r²SCAN+U run on sodium nickel trifluoride (Pm-3m, cubic) finished: mass density = 3.77 g cm⁻³
optB86b-vdW run on cesium hexabromopalladate (I4/mmm, tetragonal) (remark: the crystal is unstable) finished: energy of decomposition with release of solid Br = 0.23 eV per Br atom
r²SCAN+U run on double perovskite Lu2CoMnO6 finished: formation energy = -2.84 eV atom⁻¹
r²SCAN+rVV10 run on geikielite (magnesium metatitanate) finished: volume = 10.2 Å³ per atom; vs experiment: volume 10.26 Å³/atom (diffraction)
r2SCAN meta-GGA run on Cs3Ho2F9 (R3m, rhombohedral) finished: formation energy = -3.79 eV atom⁻¹
DD-r²SCANH run on Ca2Al2O5 (Ima2) finished: computed energy gap = 6.94 eV
r²SCAN+rVV10 run on UPSe (P4/nmm, tetragonal) finished: shear modulus G = 51 GPa, Young modulus = 128 GPa
DD-r²SCANH with spin-orbit coupling run on KBiO2 (C2/c, monoclinic) finished: computed energy gap = 3.61 eV
GGA-PBE run on A15 Cr3Ge finished: volume = 12.0 Å³ per atom
r2SCAN meta-GGA run on LiMo2SbO8 (C2/c, monoclinic) finished: volume = 12.2 Å³ per atom
r2SCAN meta-GGA run on 2H-barium cobaltate (P63/mmc, hexagonal) finished: mass density = 6.22 g cm⁻³, energy relative to the most stable decomposition products = -61 meV atom⁻¹, E_coh per atom = 5.11 eV atom⁻¹, total density of states (TDOS) at EF = 0.49 per eV per atom; vs experiment: density 6.1 g/cm³ (BaNiO3 type)
r²SCAN+U run on ScCr2F7 (C2/m) finished: net spin moment = 0.00 μ_B/atom
r2SCAN meta-GGA run on cesium fluoroborate (Pnma, orthorhombic) finished: formation energy = -3.26 eV atom⁻¹; vs experiment: formation enthalpy -1887.8 kJ/mol (298 K)
r2SCAN meta-GGA run on KCoAsO4 (R-3, rhombohedral) finished: mass density = 3.77 g cm⁻³, energy relative to the most stable decomposition products = -9 meV atom⁻¹, E_coh per atom = 4.41 eV atom⁻¹
r2SCAN meta-GGA run on KFe2As2 (I4/mmm, tetragonal) finished: formation energy = -0.40 eV atom⁻¹
r²SCAN+U run on LaBiMoO6 (Pcca, orthorhombic) finished: volume = 14.6 Å³ per atom
r2SCAN meta-GGA run on AcPaO4 (I41/amd, tetragonal), no spin finished: computed energy gap = 3.05 eV
GGA-PBE run on Heusler Pd2MnSb (Fm-3m, cubic) finished: computed energy gap = 0.00 eV
r²SCAN+rVV10 run on PaO2F (P21/c, monoclinic) finished: mass density = 8.71 g cm⁻³, energy relative to the most stable decomposition products = 13 meV atom⁻¹, E_coh per atom = 7.27 eV atom⁻¹
HSE06 hybrid DFT run on Li2PbO2 (P21/m) finished: computed minimum direct energy gap = 3.78 eV
GGA-PBE run on inverse spinel Mn2FeO4 (Imma, orthorhombic) finished: site magnetic moment (max.) = 3.54 Bohr magnetons, spontaneous magnetization = 0.15 T, magnitude of the spin polarization at the Fermi level = 92 %, min(E_non-FM) − EFM = -181 meV per magnetic atom; vs experiment: Mn2FeO4 (spinel): saturation moment per atom 0.221 μB
r²SCAN+rVV10 run on Ta2Bi (P-3m1, trigonal) finished: mass density = 12.70 g cm⁻³, energy relative to the most stable decomposition products = 190 meV atom⁻¹, E_coh per atom = 6.22 eV atom⁻¹, total density of states (TDOS) at EF = 0.81 per eV per atom
r2SCAN meta-GGA run on RbAsS2 (R-3m, rhombohedral) finished: mass density = 3.82 g cm⁻³, energy relative to the most stable decomposition products = 214 meV atom⁻¹, E_coh per atom = 2.95 eV atom⁻¹
r²SCAN+U run on Mn2FeRuO6 (R3) finished: site magnetic moment (max.) = 3.93 Bohr magnetons, spontaneous magnetization = 0.22 T
r²SCANh run on Cu3AsSe3 (R-3) finished: volume = 20.4 Å³ per atom
r2SCAN meta-GGA run on W2Mn3B5 (Amm2, orthorhombic) finished: net spin moment = 0.77 μ_B/atom
r²SCAN+U run on BaVF4 (Cmc21, orthorhombic) finished: formation energy = -3.61 eV atom⁻¹
r2SCAN meta-GGA run on Co10Ge3O16 (R-3m) (remark: the magnetic order is undecided) finished: net spin moment = 0.41 μ_B/atom
r2SCAN meta-GGA run on RbK2AuSi4 (Pmmn, orthorhombic) finished: ε_inf = 8.25
r²SCAN+U run on ZnFeGe2O6 (C2/c, monoclinic) finished: current spin polarization along the optimal direction = 0.0 %, largest altermagnetic band splitting = 0.00 eV, avg. altermagnetic splitting ΔE_avg = 0.000 eV
r²SCAN+rVV10 run on Ca2SnI6 (P-3m1) finished: formation energy = -1.41 eV atom⁻¹
r²SCAN+U run on potassium dititanate (Fddd, orthorhombic) finished: volume = 16.4 Å³ per atom